crystal	symmetry	case	theory	remark	average volume per atom [Å³/atom]	experimental value
rock-salt VC	Fm-3m	-	rev-vdW-DF2	-	8.9	volume 9.14 Å³/atom (diffraction)
NaLiGe2Ta2O10	C2	at 8 GPa	PET-OMAD-S (machine-learned potential)	-	11.4	-
Ca2GaPb	Amm2	-	rev-vdW-DF2	-	29.4	-
hexagonal FeMnSb	P-62m	-	r2SCAN meta-GGA	-	16.4	-
monoclinic Al3GaZn2O8	Cm	under uniaxial strain of +2% in the [010] direction	DFT (PBEsol)	-	10.1	-
orthorhombic Ni2CoMn	Pmmm	under uniaxial strain of +1% in the [001] direction	DFT (PBEsol)	-	10.7	-
β-quartz GeO2	-	-	PET-MAD-S 1.6 (machine-learned potential)	-	16.4	GeO2 (P42/mnm): volume 9.22 Å³/atom (diffraction)
Co5Ni2SiGe3	P-6m2	at 9 GPa	PET-OMat-S (machine-learned potential)	-	11.5	-
Au8O3S	P-42m	-0.8% biaxial strain in the (001) plane	PET-OMat-S (machine-learned potential)	-	19.5	-
monoclinic Sb6S2Se3Te4	Cm	-	PET-OMat-S+D3(BJ) (machine-learned potential)	-	28.2	-
cubic Zn3Sb2P4	P-43m	-	DFT (PBEsol)	-	23.1	-
trigonal Ga3InCu4O8	P-3m1	-	CHGNet 0.3.0 (machine-learned potential)	-	12.1	-
hexagonal Bi3InAl2	P6/mmm	-	DFT (PBEsol)	-	26.7	-
tetragonal CuSr2Cl4I2	I4/mmm	at 4.5 gigapascals	r2SCAN meta-GGA	doubtful	28.2	-
trigonal TaCSi	P3212	-	DFT (PBE)	-	12.1	-
cubic Ti	Im-3m	-	DFT-LDA	doubtful	15.9	volume 17.68 Å³/atom (298 K, diffraction)
cubic AlSb	-	-	r2SCAN meta-GGA	-	29.4	volume 28.86 Å³/atom (diffraction)
fluorite-type CoSi2	-	under biaxial strain of -1.5% in the (111) plane	DFT (PBE)	-	12.7	unstrained CoSi2 (Fm-3m): volume 12.87 Å³/atom (diffraction)
tetragonal Ni3Co3FeMn	P4mm	under uniaxial strain of +4.5% in the [001] direction	CHGNet 0.3.0 (machine-learned potential)	-	11.1	-
cubic Pt2TiLi	Fm-3m	-	DFT (PBEsol)	-	14.1	-
tetragonal CdZnO2	P4/mmm	-	SevenNet-l3i5 (machine-learned potential)	-	12.2	-
LiTaO3	P21/c	-	DFT (PBEsol)	-	12.0	LiTaO3 (R3c): volume 10.56 Å³/atom (diffraction)
tetragonal TiPbO2S	P4/mmm	at 5 gigapascals	DFT (PBEsol)	-	14.5	-
trigonal Al3Pt2	P-3m1	under biaxial strain of -1.6% in the (0001) plane	DFT (PBEsol)	-	15.6	-